Task: estimate the PET-OMAD-S (machine-learned potential) result for rhombohedral Bi (-2% biaxial strain in the (10-10) plane).
Answer: V/N 34 Å³/atom
Experiment gives unstrained Bi (R-3m) a volume of 35.38 Å³/atom (diffraction).